{"formula": "h-ScN", "sg": "P63/mmc", "xc": "HSE03", "calculated direct band gap [eV]": 2.043, "expt.": "ScN (rock-salt, Fm-3m): smallest direct gap 2.1 eV"}
{"formula": "MoWSeSTe2", "sg": "P3m1", "case": "-1.6% axial strain in the [11-20] direction", "xc": "DFT-HSE06", "calculated direct band gap [eV]": 1.377}
{"formula": "wurtzite CdSe", "sg": "P6_3mc", "xc": "DFT-PBEsol", "calculated direct band gap [eV]": 0.531, "expt.": "band gap 1.8 eV (0 K)"}
{"formula": "Al2InP3", "sg": "P3m1", "case": "-1.2% (0001) biaxial strain", "xc": "DFT-HSE06", "calculated direct band gap [eV]": 2.812}
{"formula": "ScPb2NbO6", "sg": "P4/mmm", "xc": "DFT-HSE06", "calculated direct band gap [eV]": 2.357, "expt.": "ScPb2NbO6 (alloy, Pm-3m): band gap 3.2 eV (optical absorption edge)"}
{"formula": "ordered Mg0.5Zn0.5O", "sg": "R-3m", "case": "+1.5% axial strain in the [11-20] direction", "xc": "DFT (LDA)", "calculated direct band gap [eV]": 2.420, "expt.": "Mg0.5Zn0.5O (alloy, P63mc): band gap 4.5 eV (film)"}
{"formula": "GaAlCs2S4", "sg": "C2", "case": "+1.2% (001) biaxial strain", "xc": "HSE06@PBE", "calculated direct band gap [eV]": 4.260}
{"formula": "ordered In0.5Al0.5N", "sg": "P3m1", "case": "+1% strain along the [0001] axis, no transverse cell relaxation", "xc": "GW (G0W0@PBE)", "calculated direct band gap [eV]": 1.777, "expt.": "In0.5Al0.5N (alloy, wurtzite, P63mc): optical gap 2.56 eV (film, sputtered on sapphire, degenerate n-type 10^20-10^21 cm-3, Burstein-Moss shifted)"}
{"formula": "Sr3P4", "sg": "Fdd2", "xc": "HSE06@PBE", "calculated direct band gap [eV]": 1.696}
{"formula": "SnTiBa2O6", "sg": "Pmm2", "xc": "GW (G0W0@PBE)", "calculated direct band gap [eV]": 3.638}
{"formula": "ordered Sn0.5Si0.5O2", "sg": "I4_1/a", "xc": "revPBE", "calculated direct band gap [eV]": 1.827}
{"formula": "TiGeSi2O8", "sg": "Immm", "case": "-2% biaxial strain in the (100) plane", "xc": "DFT-r2SCAN", "calculated direct band gap [eV]": 2.116}